Simulation summary

BiPb2NbO6 in Amm2 by MACE-MPA-0 (machine-learned potential) => formation energy -1.77 eV/atom
C18H10F3NO6S4 in P-1, under 3 GPa by rVV10 => volume 10.0 Å³/atom [experimental value: C18H10F3NO6S4 (P-1) at ambient pressure: volume 11.74 Å³/atom (300 K, diffraction)]
YScAu2Cd2 in P4/mmm, (110) plane strained biaxially by +3% by r2SCAN => density of states within about 0.2 eV of the Fermi level 0.473 states/eV per atom, energy relative to the unstrained cell 17.98 meV/atom, mean in-plane stress, positive in tension 4.428 GPa
CaCu2GeS4 in I-42m by HSE06 => volume 20.8 Å³/atom
ferric telluride (Fe2Te3) in R-3 by PBEsol => formation energy -0.10 eV/atom
In2BiSe in Imma by r2SCAN => formation energy -0.25 eV/atom
ZrRuCoIn in F-43m by r2SCAN => transverse speed of sound in a polycrystal 3.119 km/s, elastic Debye temperature 410.9 K
SrMgTi2N4 in P4mm by HSE06 => calculated band gap 1.97 eV
triclinic disilver dimolybdate by HSE06 => formation energy -1.43 eV/atom
Ag2Cu7 in Immm by r2SCAN => elastic Debye temperature 276.6 K
TiPt2S2Se4 in P-3m1, (0001) plane strained biaxially by +1% by GFN1-xTB (tight binding) (remark: doubtful: it relaxed to a cell whose proportions differ from the given one's by over 8%) => density of states within about 0.2 eV of the Fermi level 1.190 states/eV per atom, energy relative to the unstrained cell 0.907 meV/atom, mean in-plane stress, positive in tension 0.925 GPa
V2PdAuS4 in P-3m1 by PBEsol+DMFT => largest lasting moment of a d shell in the paramagnet 0.223 μB, largest instantaneous moment of a d shell 1.815 μB, mass enhancement of the quasiparticles 1.327
InPd6Te in P4/mmm by HSE06 => elastic constant C33 194.6 GPa, elastic constant C44 51.37 GPa, Poisson's ratio (Hill average) 0.368, longitudinal speed of sound in a polycrystal 4.327 km/s, transverse speed of sound in a polycrystal 1.978 km/s, elastic Debye temperature 262.2 K
ilmenite-type calcium tin oxide by HSE06 => volume 13.4 Å³/atom [experimental value: volume 13.29 Å³/atom (diffraction)]
C6H5I2N in P2_12_12_1, (010) plane strained biaxially by -1% by rVV10 => volume 14.0 Å³/atom [experimental value: unstrained C6H5I2N (P212121): volume 14.58 Å³/atom (200 K, diffraction)]
YPt3B2 in P6/mmm by r2SCAN => density of states within about 0.2 eV of the Fermi level 0.558 states/eV per atom